Formula & Space group & System & measured & Method & Remark & Result \\
\hline
CaIrGaSn(010) slab & Cmc2_1 & d_slab = 10.5 Å & - & PET-OMAD-S (machine-learned potential) & - & surface formation energy 0.7 J/m^2 \\
ordered PbS0.2Se0.4Te0.4(001) slab & Immm & d_slab = 11.0 Å & - & DFT-HSE06 & - & theoretical band gap Eg 0.6 eV \\
RuSn2 & I4/mcm & iron substituting for ruthenium, substituted fraction x = 1/8 & - & DFT-HSE06 & - & electronic density of states near the Fermi level (within about 0.4 eV) 0.397 states/eV per atom; spin polarization around the Fermi energy -8.31 %; total spin moment per cell 3.491 μ_B; largest single-site spin moment (m_max) 3.007 μ_B \\
Fe12CoNiPt2 & I4/mmm & - & - & DFT-r2SCAN & - & net magnetic moment μ 2.4 μB per atom \\
CuZrF6 & C2/m & - & - & DFT-r2SCAN & - & shortest interatomic distance 1.916 Å \\
BaBr2 & P31m & neutral Br vacancy (11-fold site), 27-atom cell, Br-rich & - & PET-OMat-S (machine-learned potential) & - & formation enthalpy 3.5 eV \\
NbW3Si8 & P4/mmm & antimony substituting for silicon (site 4 of 4), substituted fraction x = 1/32 & - & DFT-HSE06 & doubtful: it includes the strain energy of another functional's geometry & ΔE_sub 1.6 eV \\
ZrIrP & Pnma & - & - & PET-OMat-S (machine-learned potential) & - & bulk modulus B 212 GPa \\
B8 MgTe & - & phosphorus substituting for tellurium, substituted fraction x = 1/24 & - & DFT-HSE06 & doubtful: it includes the strain energy of another functional's geometry & ΔE_sub 2.0 eV \\
Ta2Nb5 & - & (0001)-oriented film, approx. thickness: 13 Å, orientation: {111} (parent cubic basis), substitution: V for outermost Ta & - & DFT-PBEsol & - & theoretical band gap Eg 0.0 eV \\
CoAuAgSn2(11-20) slab & P3m1 & d_slab = 8.7 Å & - & DFT-r2SCAN & doubtful: the cells may differ in a second way, such as a distortion that only some of them made, so their differences needn't come from the stated change & surface formation energy 0.5 J/m^2 \\
Cd3Hg3S5Se & P1 & neutral Cd vacancy (site 2 of 3), 36-atom cell & - & DFT-PBEsol & - & theoretical largest eigenvalue gap in the neighborhood of the Fermi level 0.248 eV; theoretical highest occupied to lowest unoccupied eigenvalue gap 0.000 eV \\
AgCr4AlS8 & F-43m & - & - & DFT-r2SCAN & not the ground state & largest single-site spin moment (m_max) 2.902 μ_B \\
Sn2InSbSe5 & Cmc2_1 & atomically thin sheet, 1 monolayer & - & rVV10 & - & cleavage energy Ecl 0.9 J/m^2 \\
Ag8Cu & P-1 & - & - & SevenNet-0 (machine-learned potential) & - & volume per atom 17 A^3/atom \\
LiAuP2 & C2/m & - & - & DFT-r2SCAN & - & lattice constant a 9.249 Å; b lattice parameter 3.263 Å; unit-cell parameter c 5.657 Å \\
YNiSiN & P4/nmm & (100) surface, 7.2 Å film & - & mBEEF & doubtful: it includes the strain energy of another functional's geometry & surface formation energy 1.7 J/m^2 \\
GeTe & - & neutral germanium on the tellurium site in a sheet, 36-site supercell & - & DFT (LDA) & - & work function 4.7 eV \\
Ti3TaNb & C2/m & (110) surface, 9.6 Å film & - & DFT-PBEsol & - & surface formation energy 2.3 J/m^2 \\
HP-clinoenstatite MgSiO3 & - & carbon substituting for silicon, x_C = 12.5% & undoped MgSiO3 (enstatite, Pbca): band gap = 8.8 eV (300 K, normal-incidence specular reflectance) & HISS & - & theoretical largest eigenvalue gap in the neighborhood of the Fermi level 8.016 eV; theoretical highest occupied to lowest unoccupied eigenvalue gap 8.016 eV \\
ordered Cs0.5Rb0.5MgSb & P4mm & neutral cesium vacancy, 24-site supercell & - & DFT-r2SCAN & - & theoretical largest eigenvalue gap in the neighborhood of the Fermi level 1.516 eV; theoretical highest occupied to lowest unoccupied eigenvalue gap 0.000 eV \\
Zr5P2Se4 & C2/m & hafnium substituting for zirconium (site 1 of 3), substituted fraction x = 1/15 & - & HSE06+D3(BJ) & - & electronic density of states near the Fermi level (within about 0.4 eV) 0.225 states/eV per atom \\
Pb5CdS6(10-10) slab & P-3m1 & d_slab = 10.7 Å & - & HISS+SOC & - & ionization energy 5.4 eV \\
Mg4Pt2PdAu(10-10) slab & R-3m & d_slab = 6.5 Å & - & DFT-HSE06 & - & theoretical band gap Eg 0.0 eV \\
PbO2 & Pnma & ruthenium substituting for lead, substituted fraction x = 1/8 & - & PET-OMat-S (machine-learned potential) & - & ΔE_sub -0.3 eV \\
CoPtSe4 & - & gallium substituting for cobalt in a sheet, substituted fraction x = 1/6 & - & DFT-PBEsol & - & work function 5.5 eV \\
GeO2 & C2/m & - & GeO2 (P42/mnm): volume = 9.21 Å³/atom (diffraction) & DFT-PBEsol & - & volume per atom 10 A^3/atom \\
LaYZnAl & F-43m & zirconium substituting for lanthanum, substituted fraction x = 1/8 & - & DFT-HSE06 & - & electronic density of states near the Fermi level (within about 0.4 eV) 0.529 states/eV per atom \\
Sc3FeC3 & Cmcm & platinum substituting for iron, substituted fraction x = 1/4 & - & N12 & doubtful: it includes the strain energy of another functional's geometry & ΔE_sub 0.3 eV \\
YMnSi & Pnma & neutral yttrium on the manganese site, supercell size: 24 atoms, reference: pure elements & - & PET-OMat-S (machine-learned potential) & - & formation enthalpy 0.9 eV \\
RuFeP4(110) slab & P2/m & d_slab = 12.2 Å & - & HISS & - & ionization energy 5.2 eV \\
V2AlN & P6_3/mmc & neutral vanadium vacancy, supercell size: 32 atoms, reference: pure elements & - & DFT-r2SCAN & - & formation enthalpy 1.9 eV \\